rhombohedral MgCdSeTe in R3m
functional: PET-MAD-S 1.6 (machine-learned potential)
bulk elastic modulus: 42 GPa

monoclinic NbAu5 in P2/m
functional: PBEsol
bulk elastic modulus: 179 GPa

Nb2CuSi2 in Immm
functional: PET-OMAD-S (machine-learned potential)
bulk elastic modulus: 174 GPa

monoclinic Sb2Se3 in C2/m
functional: PET-OMat-S+D3(BJ) (machine-learned potential)
bulk elastic modulus: 41 GPa
observed: Sb2Se3 (Pnma): bulk modulus 30 GPa (powder, pressure-volume equation of state)

tetragonal NbPt3Al2 in P4/mmm
functional: PBEsol
bulk elastic modulus: 222 GPa

Mn4AuC2As in P-6m2
functional: MACE-MPA-0 (machine-learned potential)
bulk elastic modulus: 91 GPa

orthorhombic Mn3FeCo4 in Pmm2
functional: MACE-MPA-0 (machine-learned potential)
bulk elastic modulus: 170 GPa

orthorhombic Ag2SiTe3 in Imm2
functional: PBEsol
bulk elastic modulus: 50 GPa

monoclinic HgTl2PbBr4 in C2/m
functional: SevenNet-l3i5 (machine-learned potential)
remark: doubtful: it relaxed to a cell whose proportions differ from the given one's by over 8%
bulk elastic modulus: 5 GPa

orthorhombic Ti2WNi in Cmmm
functional: PET-OMat-S (machine-learned potential)
bulk elastic modulus: 164 GPa

tetragonal Ni4CuAl5 in P4/mmm
functional: MACE-MPA-0 (machine-learned potential)
bulk elastic modulus: 162 GPa

tetragonal TiCo8 in I4/mmm
functional: EAM (force field)
bulk elastic modulus: 166 GPa